DFT results

Within rigid-ion Morse (force field), O3-lithium chromium oxide (remark: not the ground state) is found to have a volume of 8.8 Å³ per atom. Measurements on LiCrO2 (R-3m) find a volume of 8.76 Å³/atom (diffraction). Within DFT-PBEsol, monoclinic CsRbK4Cl6 in C2/m, no. 12 is found to have a volume of 32.9 Å³ per atom.